## CoBaTeO<sub>6</sub> [No. 149]
r2SCAN+U results
calculated smallest direct gap: 1.91 eV

## BeLi<sub>2</sub>GeO<sub>4</sub> [No. 82]
evGW0 from r2SCAN results
minimum vertical QP gap in eigenvalue-only self-consistent GW with fixed W (evGW0): 8.32 eV

## CsI3 [Pnma], (012) surface
r2SCAN+rVV10 results
specific surface energy: 0.21 J m-2

## CoAc<sub>3</sub>O<sub>6</sub> [No. 36]
DFT-r2SCAN results
crystal density: 7.98 g/cm³
signed distance to the hull of all other phases (positive above): 25 meV/atom
cohesive energy (E<sub>coh</sub>): 6.28 eV atom⁻¹

## GdSbI<sub>6</sub> [No. 146]
DFT-HSE06 results
calculated energy band gap: 3.21 eV

## (01-12)-oriented Ga<sub>3</sub>Au<sub>3</sub>Li surface [No. 160]
DFT-r2SCAN results
specific surface energy: 0.55 J m-2

## SrAl2Te4 [P4/nbm]
r2SCAN+rVV10 results
crystal density: 4.69 g/cm³
signed distance to the hull of all other phases (positive above): -41 meV/atom
cohesive energy (E<sub>coh</sub>): 3.78 eV atom⁻¹

## ordered In<sub>0.25</sub>Ga<sub>1.75</sub>O<sub>3</sub> [No. 2]
DFT-r2SCAN results
bulk modulus B<sub>0</sub>: 174 GPa

## theta-CuAl2 [I4/mcm], (110) surface
DFT-r2SCAN results
remark: on the second side of (110), nearest to Al
DFT-r2SCAN reaction barrier for N<sub>2</sub> dissociation starting from the free molecule and clean surface: 0.98 eV
E<sub>ads</sub>(dissociated N<sub>2</sub>, adjacent fragments, r2SCAN): -2.31 eV

## Hf<sub>2</sub>SrN<sub>3</sub> [No. 164]
DFT-r2SCAN results
V/N: 13.3 Å³ per atom

## SmIr2Si2 [I4/mmm]
DFT-r2SCAN results
E<sub>form</sub>: -1.17 eV atom⁻¹

## A15 IrMo<sub>3</sub>
DFT-PBEsol results
bulk modulus B<sub>0</sub>: 306 GPa

## Cd2TeSe [P-4m2], Sn on Se's site
the study of a defect (r2SCAN+rVV10, against HSE06's band edges) results
ΔH<sub>f</sub> of the defect at E<sub>F</sub> = E<sub>VBM</sub> + E<sub>g</sub>/2 in its most favorable growth limit: 1.70 eV

## AgMgGaTe3 [Cc]
DD-RSH-CAM with spin-orbit coupling results
calculated energy band gap: 1.86 eV

## ULa<sub>6</sub>O<sub>12</sub> [No. 148]
DFT-r2SCAN results
E<sub>form</sub>: -3.73 eV atom⁻¹

## ReW<sub>8</sub>Al<sub>7</sub>O<sub>32</sub> [No. 1]
r2SCAN+U results
E<sub>form</sub>: -2.55 eV atom⁻¹

## LuScSiO5 [C2/c]
r2SCAN (on a learned potential's structures, which DFT didn't relax again where its forces were small, with any size correction from that potential's own relaxations) results
remark: here with no correction for the supercell's size
copper interstitial migration energy along the most favorable pathway: 0.625 eV

## Mg<sub>3</sub>BN<sub>3</sub> (magnesium boronitride) [No. 123], P at an interstitial site (P<sub>i</sub>)
r2SCAN, against HSE06's band edges results
acceptor level above the VBM: 0.51 eV
min(E<sub>T</sub> − E<sub>V</sub>, E<sub>C</sub> − E<sub>T</sub>) for the deepest defect level: 0.51 eV

## RhMnAs [No. 189]
DFT-r2SCAN results
net magnetic moment μ: 0.00 Bohr magnetons per atom

## MoNb<sub>7</sub>Li<sub>24</sub>O<sub>32</sub> [No. 8]
DFT-HSE06 results
calculated energy band gap: 2.10 eV

## wurtzite CdS [P63mc]
r2SCAN+rVV10 results
V/N: 25.1 Å³ per atom
observed: volume 25.12 Å³/atom (diffraction)

## Ru<sub>2</sub>MgLa<sub>2</sub> [No. 15]
DFT-r2SCAN results
E<sub>form</sub>: -0.22 eV atom⁻¹

## AlSiTe<sub>3</sub> [No. 162]
r2SCAN+rVV10 results
V/N: 29.3 Å³ per atom

## SnHgAg<sub>2</sub>Te<sub>2</sub>S<sub>2</sub> [No. 1]
r2SCAN+rVV10 results
bulk modulus B<sub>0</sub>: 44 GPa